{"formula": "Pt3Cu4", "sg": "R3m", "case": "(10-10)-plane biaxial strain: +3%", "xc": "vdW-DF2", "density of states within about 0.2 eV of the Fermi level [states/eV per atom]": 0.492}
{"formula": "HfCrAu6", "sg": "P4/mmm", "xc": "MACE-MPA-0 (machine-learned potential)", "remark": "not the ground state", "elastic constant C44 [GPa]": 35.88, "Poisson's ratio (Hill average)": 0.411, "longitudinal speed of sound in a polycrystal [km/s]": 3.179, "transverse speed of sound in a polycrystal [km/s]": 1.234, "elastic Debye temperature [K]": 158.3}
{"formula": "Ti7AlN2", "sg": "Fm-3m", "xc": "PBEsol", "volume [Å³/atom]": 13.9}
{"formula": "Mo2CrTiN4", "sg": "P-3m1", "xc": "HSE06", "volume [Å³/atom]": 9.3}
{"formula": "ZnPo", "sg": "F-43m", "xc": "LDA", "volume [Å³/atom]": 30.8, "lab value": "volume = 31.39 Å³/atom (diffraction)"}
{"formula": "monoclinic ferrocene (C10H10Fe)", "case": "P = 3 GPa", "xc": "rVV10", "volume [Å³/atom]": 7.7}
{"formula": "In3Al3S2Te4", "sg": "Cm", "xc": "MACE-MPA-0+D3(BJ) (machine-learned potential)", "volume [Å³/atom]": 30.8}
{"formula": "HfTa2Si2C5", "sg": "R3m", "xc": "PBEsol", "energy of formation [eV/atom]": 0.04}
{"formula": "Ag8In3Sn", "sg": "R3m", "case": "+1% uniaxial strain along [0001]", "xc": "PBEsol", "volume [Å³/atom]": 19.5}
{"formula": "Sr2PtZn", "sg": "R3m", "xc": "r2SCAN", "remark": "doubtful", "mean Fermi velocity [10⁵ m/s]": 4.704}
{"formula": "IrPd2", "sg": "I4/mmm", "xc": "HSE06", "density of states within about 0.2 eV of the Fermi level [states/eV per atom]": 1.102, "mean Fermi velocity [10⁵ m/s]": 5.297}
{"formula": "CsCl-type IrAl", "case": "uniaxial strain ∥ [110]: +2%", "xc": "PBEsol", "density of states within about 0.2 eV of the Fermi level [states/eV per atom]": 0.363, "mean Fermi velocity [10⁵ m/s]": 3.823, "energy relative to the unstrained cell [meV/atom]": 5.365, "uniaxial stress, positive in tension [GPa]": 6.270}
{"formula": "HgI", "sg": "I4/mmm", "xc": "LDA", "theoretical band gap [eV]": 1.58, "lab value": "band gap = 2.37 eV (at 300 K, by optical absorption, on a single crystal)"}
{"formula": "PbSnSTe", "sg": "R3m", "xc": "r2SCAN", "lattice constant a [Å]": 4.365, "lattice constant c [Å]": 42.66, "density [g/cm³]": 6.874, "mean distance to the nearest neighbour [Å]": 3.051}
{"formula": "C4H3Cl2NS", "sg": "P21/c", "case": "P = 1.5 GPa", "xc": "PET-OMAD-S+D3(BJ) (machine-learned potential)", "volume [Å³/atom]": 12.2, "lab value": "C4H3Cl2NS (P21/c) at ambient pressure: volume = 15.05 Å³/atom (293 K, diffraction)"}
{"formula": "CaFeCoC2", "sg": "I-4m2", "xc": "PET-OMat-S (machine-learned potential)", "shear modulus (Hill average) [GPa]": 68.65, "Young's modulus (Hill average) [GPa]": 176.1, "elastic constant C11 [GPa]": 300.9, "elastic constant C12 [GPa]": 103.1, "elastic constant C13 [GPa]": 61.07, "elastic constant C33 [GPa]": 198.5}